Computed values

TM run on 1T-HfS2 (P-3m1) finished: calculated energy gap = 1.1 eV [experiment: band gap 1.96 eV (indirect)]
r2SCAN+rVV10 run on Pb3SnSeSTe2 (Pm), 2 + 2 superlattice (remark: doubtful: the cells may differ in a second way, such as a distortion that only some of them made, so their differences needn't come from the stated change) finished: calculated energy gap = 0.7 eV
r2SCAN meta-GGA run on CrMoCN (P-3m1) finished: average volume per atom = 9 A^3/atom
mBEEF run on CdTiGa₂ (#123) finished: N(E) within ~0.4 eV of EF = 0.355 states/eV per atom
PET-OMat-S (machine-learned potential) run on MoAl₅ (#182) finished: average volume per atom = 15 A^3/atom [experiment: volume 15.43 Å³/atom (diffraction)]
WC run on Pt₄CoNi (#123), 1/1 superlattice finished: magnetic moment per atom = 0.7 μ_B/atom
PET-OMat-S (machine-learned potential) run on MnAl₂Ga (#194) finished: B0 = 102 GPa
HSE06 hybrid DFT run on cubic barium zirconate finished: theoretical density = 6.229 g/cm3, mean distance to the closest neighbouring atom = 2.270 Å, unit-cell edge length a = 4.193 Å, average distance d_avg from Zr to the 6 nearest atoms = 2.097 Å [experiment: density 6.26 g/cm³ (cubic, theoretical (X-ray) density), a = 4.185 Å (cubic)]
AM05+SOC run on CeCuSi (#194) finished: magnetic moment per atom = 0.3 μ_B/atom [experiment: net moment 0.4 μB/atom (roughly, extrapolated to zero field, at 4.2 K, by high-field magnetisation, on a powder)]
N12 run on lutetium monogermanide (#63) finished: average volume per atom = 20 A^3/atom
MVS run on MgHfZrIn (Pmmm), 2 + 2 superlattice finished: calculated energy gap = 0.0 eV
r2SCAN meta-GGA run on CuInBr₄ (#82) (remark: doubtful) finished: mh* (harmonic average over directions) = 2.389 m0